Computed values

Task: estimate the HSE result for tetragonal SrHfPdAs2 (strontium hafnium palladium arsenide) (#119) (in the SrHfNiAs2 lattice).
Answer: lowest optical phonon at the zone centre (negative if imaginary) 77.01 cm⁻¹

Q: What does PET-OMat-S (machine-learned potential) give for monoclinic intermetallic TiRhCu (#15)?
A: The energy of formation is -0.47 eV/atom.

Q: What does PET-OMAD-S+D3(BJ) (machine-learned potential) give for TiGeO4 (I-4m2) (+1.2% biaxial strain in the (001) plane)?
A: The mean lattice thermal conductivity at 300 K is 17.86 W/(m K), the lattice thermal conductivity across the c axis at 300 K is 19.82 W/(m K), the lattice thermal conductivity along the c axis at 300 K is 13.95 W/(m K) and the mean lattice thermal conductivity at 300 K with a single isotope of each element is 18.12 W/(m K).

Task: estimate the r²SCAN result for monoclinic La2TaNbO8 (lanthanum tantalum niobium oxide) (#8).
Answer: mean electronic relative permittivity 4.854 and long-wavelength refractive index (mean over directions) 2.203

Q: What does PET-OMat-S (machine-learned potential) give for cubic Hf3SnC (hafnium tin carbide) (#221)?
A: The energy of formation is -0.47 eV/atom.

Q: What does PET-OMat-S (machine-learned potential) give for HfZrCoNi (Amm2) (+2% biaxial strain in the (001) plane, other dimensions held) (remark: without LO-TO splitting)?
A: The top optical phonon is 193 cm-1.

Task: estimate the GGA-PBEsol result for tetragonal intermetallic Hf3ScAg4 (#107).
Answer: lowest optical phonon at the zone centre (negative if imaginary) 68.61 cm⁻¹

Q: What does HSE12 give for orthorhombic Hf3WO8 (hafnium tungsten oxide) (#71) (remark: doubtful)?
A: The calculated band gap is 1.44 eV.

Task: estimate the r²SCAN result for β-Ga2O3 (C2/m) (+1% uniaxial strain along [010]) (remark: without LO-TO splitting).
Answer: top optical phonon 759 cm-1
In experiments on unstrained Ga2O3 (beta, monoclinic, C2/m), the highest zone-centre phonon is 767.3 cm⁻¹ (293 K, polarized micro-Raman).

Task: estimate the evGW@r²SCAN result for MgZn5Te6 (P3m1).
Answer: calculated smallest direct gap 2.834 eV

Q: What does PBEsol+DMFT give for Ni3PtSi8 (Pm-3m)?
A: The largest lasting moment of a d shell in the paramagnet is 0.000 μB, the largest instantaneous moment of a d shell is 0.971 μB and the mass enhancement of the quasiparticles is 1.044.

Task: estimate the GGA-PBEsol result for rhombohedral Ga2Al3N5 (gallium aluminum nitride) (#160).
Answer: energy of formation -1.10 eV/atom

Q: What does r²SCAN+rVV10 give for tetragonal CuPdNi2Ge2 (copper palladium nickel germanide) (#99)?
A: The energy of formation is -0.23 eV/atom.

Task: estimate the PBEsol+D3(BJ) result for hexagonal SrCuAs (strontium copper arsenide) (#194).
Answer: density of states within about 0.2 eV of the Fermi level 0.110 states/eV per atom

Q: What does r²SCAN+D3(BJ) give for orthorhombic Au2SiTe3 (#36)?
A: The volume is 30.1 Å³/atom.

Q: What does GGA-PBEsol give for rhombohedral Hg3Zn2Se5 (mercury zinc selenide) (#160)?
A: The bulk modulus is 55 GPa.